DFT results

When Sn4GeSTe4 in No. 160 is calculated with PET-OMat-S (machine-learned potential), the atomic volume is 30.7 Å³ per atom.
We ran PBE on SnSiGe2 in No. 156 (-3% uniaxial strain along [11-20]) and found that its average DOS within approximately ±0.2 eV of the Fermi level is 0.063 states/eV per atom.
When SiO2 in P6222 is calculated with LDA, the unit-cell edge length a is 5.055 angstrom, the lattice parameter c is 5.544 angstrom, the density is 2.439 g cm⁻³ and the average nearest-neighbor distance is 1.608 angstrom. In the lab, SiO2 (P6222) shows a = 5, c = 5.46 Å (high-temperature quartz, high-temperature phase, above 573 C) and a density of 2.53 g/cm³ (β-quartz, high-temperature phase).
We ran PBEsol on In2AsSb in No. 31 and found that its density is 5.647 g cm⁻³, its average nearest-neighbor distance is 2.681 angstrom, its unit-cell edge length a is 4.461 angstrom, its b-axis lattice constant is 8.948 angstrom, its lattice parameter c is 6.281 angstrom and its average distance from the In site to its 4 nearest neighbors is 2.733 angstrom.
We ran vdW-DF-cx on VMoSe2Te2 in No. 156 (remark: doubtful: it includes the strain energy of another functional's geometry) and found that its formation energy from the elements is -0.45 eV per atom.
When TaAs in No. 109 is calculated with r2SCAN, the atomic volume is 17.4 Å³ per atom.
We ran rSCAN on SnGeSi2O8 in No. 47 and found that its harmonic mean of the directional hole effective masses is 1.440 mₑ.
We ran PBE on Li2SeO in P63mc and found that its formation energy from the elements is -1.01 eV per atom.
We ran EAM (force field) on Pt3Pd2Ni2 in R3m and found that its K0 is 211 GPa.
We ran PBE on MnCoNi2B4 in No. 6 and found that its formation energy from the elements is -0.35 eV per atom.
When Pb2SnTiO6 in No. 25 is calculated with PBEsol, the density is 8.550 g cm⁻³, the average nearest-neighbor distance is 2.045 angstrom, the unit-cell edge length a is 3.995 angstrom, the b-axis lattice constant is 7.928 angstrom, the lattice parameter c is 4.151 angstrom and the average distance from the Sn site to its 6 nearest neighbors is 2.053 angstrom.
We ran PBEsol on AgInSn in No. 38 and found that its density is 8.425 g cm⁻³, its average nearest-neighbor distance is 2.981 angstrom, its unit-cell edge length a is 3.002 angstrom, its b-axis lattice constant is 3.472 angstrom, its lattice parameter c is 12.91 angstrom and its average distance from the Ag site to its 12 nearest neighbors is 3.070 angstrom.
We ran HSE06 on O3-NaCoO2 in No. 166 (+0.8% uniaxial strain along [1-100]) and found that its computed VBM–CBM gap is 4.02 eV.
When ferroelectric orthorhombic ZrO2 (+3% biaxial strain in the (100) plane) is calculated with r2SCAN (remark: doubtful), the CBM effective mass is 1.68 mₑ.
We ran PBEsol on Al2AsP in R3m and found that its lowest optical-branch frequency at the BZ center (negative for an imaginary mode) is 85.18 cm-1 and its average electronic part of the relative permittivity is 8.905.
When Hf2ZrVN4 in No. 25 (on the lattice of Hf2ZrTiN4) is calculated with PBE, the average nearest-neighbor distance is 2.199 angstrom and the average distance from the V site to its 6 nearest neighbors is 2.254 angstrom.
We ran PBEsol on FeS in No. 194 (at 2 GPa) (remark: doubtful) and found that its average DOS within approximately ±0.2 eV of the Fermi level is 0.974 states/eV per atom and its mean magnitude of the group velocity on the Fermi surface is 2.746 10⁵ m/s.
We ran PBE on NaLaSn2O6 in C2/m (remark: doubtful) and found that its harmonic mean of the directional hole effective masses is 3.106 mₑ.
We ran PBEsol on cubic SrRuO3 in No. 221 and found that its net magnetic moment μ is 0.29 μB per atom. Measurements on SrRuO3 (orthorhombic perovskite, Pnma) find a saturation moment per atom of 0.28 μB.
When Na3CuCl4 in No. 215 is calculated with PBE (remark: doubtful), the harmonic mean of the directional hole effective masses is 7.559 mₑ.
We ran EAM (force field) on Au3Cu in No. 221 (+1.5% biaxial strain in the (001) plane, other dimensions held) (remark: without LO-TO splitting) and found that its maximum zone-center phonon frequency (no LO-TO splitting) is 144 cm-1.
We ran PBE on Fe3CoS2Se2 in No. 6 (-3% uniaxial strain along [100]) and found that its computed VBM–CBM gap is 0.00 eV.
When alumotantite (AlTaO4) (-0.5% biaxial strain in the (001) plane) is calculated with HSE06, the computed VBM–CBM gap is 4.92 eV.
We ran PBE on a two-dimensional crystal of NbSe2 (remark: without LO-TO splitting) and found that its maximum zone-center phonon frequency (no LO-TO splitting) is 282 cm-1.
When NiVAs2 in No. 31 (+1.6% uniaxial strain along [100], other dimensions held) is calculated with PBEsol, the net magnetic moment μ is 0.22 μB per atom.
When H2TaNbO6 in R-3 is calculated with r2SCAN, the atomic volume is 8.9 Å³ per atom.
When CoPtGeSi in No. 31 (on the lattice of CoNiGeSi) is calculated with PBE, the average DOS within approximately ±0.2 eV of the Fermi level is 0.235 states/eV per atom.
We ran r2SCAN on AlH3 in R-3c (-2.4% biaxial strain in the (0001) plane) and found that its computed VBM–CBM gap is 3.22 eV. In experiments on unstrained AlH3 (R-3c), the optical gap is 3.72 eV (powder, UV-vis diffuse reflectance absorption edge).
We ran RPBE on HfNbCN in No. 10 (remark: doubtful: it includes the strain energy of another functional's geometry) and found that its energy relative to the R3m ordering is 7.936 meV per atom.
We ran PET-MAD-S 1.6 (machine-learned potential) on HfZrTi2O8 in C222 (+4.5% biaxial strain in the (001) plane) and found that its atomic volume is 13.2 Å³ per atom.
We ran SevenNet-l3i5 (machine-learned potential) on ScTaO4 in No. 30 and found that its formation energy from the elements is -3.17 eV per atom.
We ran r2SCAN on Ba2FeNbO6 in P4/mmm (P4/mmm order with 33% unlike pairs) (remark: not the ground state) and found that its net magnetic moment μ is 0.47 μB per atom.